{"formula": "ordered In0.5Al0.5", "sg": "Cmmm", "xc": "optB86b-vdW", "ΔH_f [eV/atom]": 0.20}
{"formula": "AgNb", "sg": "Cmmm", "xc": "DFT-PBEsol", "density of states N(E) averaged over approximately E_F ± 0.2 eV [states/eV per atom]": 0.752, "Fermi-surface average of v_F [10⁵ m/s]": 5.453, "isotropic shear modulus μ (Hill approximation) [GPa]": 45.71, "polycrystalline Young's modulus (Hill) [GPa]": 125.0, "ν (Hill average)": 0.367, "isotropic aggregate V_P [km/s]": 4.698}
{"formula": "BiSi2NbO8", "sg": "I-4m2", "case": "uniaxial ε_[001] = +2.25%, ε_⊥ = 0", "xc": "DFT-PBE", "reciprocal of the direction-averaged inverse hole effective mass [mₑ]": 0.575, "energy relative to the unstrained structure [meV atom⁻¹]": 7.270, "axial stress under uniaxial loading (tensile positive) [GPa]": 8.826}
{"formula": "Sn2MgO3", "sg": "P4/nmm", "xc": "DFT (LDA)", "ΔH_f [eV/atom]": -1.87}
{"formula": "Ga2GeSiO7", "sg": "Cm", "xc": "DFT (r2SCAN)", "remark": "doubtful", "reciprocal of the direction-averaged inverse hole effective mass [mₑ]": 2.056}
{"formula": "AlGa2In3P6", "sg": "P3m1", "xc": "DFT-PBEsol", "reciprocal of the direction-averaged inverse hole effective mass [mₑ]": 0.240}
{"formula": "Zr2InNaO6", "sg": "P4/mmm", "xc": "MACE-MPA-0 (machine-learned potential)", "volume per atom [Å^3/atom]": 14.4}
{"formula": "AlBN2", "sg": "R3m", "case": "biaxially strained by +2% in the (0001) plane, cell otherwise fixed", "xc": "DFT-PBEsol", "energy relative to the unstrained structure [meV atom⁻¹]": 11.62, "mean biaxial stress (tension positive) [GPa]": 11.12}
{"formula": "NiAs-type TiAs", "sg": "P63/mmc", "case": "+0.8% biaxial strain in the (0001) plane", "xc": "DFT-PBEsol", "density of states N(E) averaged over approximately E_F ± 0.2 eV [states/eV per atom]": 0.787, "Fermi-surface average of v_F [10⁵ m/s]": 3.028, "energy relative to the unstrained structure [meV atom⁻¹]": 0.475, "mean biaxial stress (tension positive) [GPa]": 1.173}
{"formula": "ordered W0.5Mo0.5O3", "sg": "P4mm", "case": "(001) biaxial strain, ε = +2%", "xc": "DFT-PBE", "energy relative to the unstrained structure [meV atom⁻¹]": 13.72, "mean biaxial stress (tension positive) [GPa]": 7.819}
{"formula": "zirconium nitride", "sg": "P63/mmc", "case": "(0001) biaxial strain, ε = +3%", "xc": "DFT (r2SCAN)", "density of states N(E) averaged over approximately E_F ± 0.2 eV [states/eV per atom]": 0.238}
{"formula": "Cu3Co", "sg": "R-3m", "xc": "DFT (LDA)", "volume per atom [Å^3/atom]": 10.6}
{"formula": "ordered Si0.5Ge0.5", "sg": "Pmm2", "xc": "DFT (LDA)", "remark": "doubtful: the gap is so narrow that the bands may be inverted", "CBM effective mass [mₑ]": 0.32}
{"formula": "triiron tetraselenide", "sg": "C2/m", "xc": "WC", "total DOS at the Fermi energy [states/eV per atom]": 0.836, "spin polarization around the Fermi energy [%]": -28.51, "largest single-site spin moment (m_max) [μB]": 1.547, "experiment": "ordered moment 2.27 μB (monoclinic, pseudo NiAs type, powder, for Fe, 4.2 K, Fe(2) site, 4(i), neutron diffraction)"}
{"formula": "Ni3Co4Mn", "sg": "P-4m2", "case": "-1% [001] uniaxial strain", "xc": "DFT-PBEsol", "mean lateral strain ε_lat [%]": 0.374}
{"formula": "AlGaS3", "sg": "R32", "xc": "DFT (LDA)", "calculated bandgap energy [eV]": 1.24}
{"formula": "AgCoCa2", "sg": "P4/mmm", "xc": "DFT (LDA)", "net spin moment [μB/atom]": 0.15}
{"formula": "bronze-phase titanium dioxide", "case": "at 4 gigapascals", "xc": "DFT-PBE", "volume per atom [Å^3/atom]": 11.9, "experiment": "TiO2 (P42/mnm) at ambient pressure: volume 10.41 Å³/atom (diffraction)"}
{"formula": "Nb2HfCN2", "sg": "P3m1", "case": "(0001) biaxial strain, ε = +3%", "xc": "BLYP", "volume per atom [Å^3/atom]": 12.3}
{"formula": "ordered Cd0.5Zn0.5S", "sg": "P3m1", "xc": "DFT-PBEsol", "bulk modulus B [GPa]": 67}
{"formula": "Fe4O5", "sg": "Cmcm", "xc": "DFT (r2SCAN)", "remark": "doubtful", "volume per atom [Å^3/atom]": 9.9, "experiment": "volume 9.94 Å³/atom (diffraction)"}
{"formula": "W6Ta", "sg": "I4/mmm", "case": "biaxially strained by +1.5% in the (001) plane, cell otherwise fixed", "xc": "WC", "remark": "doubtful", "density of states N(E) averaged over approximately E_F ± 0.2 eV [states/eV per atom]": 0.361}
{"formula": "ZnAuMn2", "sg": "P4/mmm", "xc": "DFT-PBE", "remark": "not the ground state", "a-axis lattice constant [angstrom]": 3.171, "lattice parameter c [angstrom]": 6.119, "crystal density [g cm⁻³]": 10.04, "⟨d_NN⟩ [angstrom]": 2.693, "shortest Au nearest-neighbour distance [angstrom]": 2.761, "maximum distance from Au to its first-shell neighbors [angstrom]": 3.171}
{"formula": "diniobium carbide", "sg": "P-3m1", "case": "+2.25% shear, axes [11-20] and [0001]", "xc": "DFT-PBEsol", "density of states N(E) averaged over approximately E_F ± 0.2 eV [states/eV per atom]": 0.460}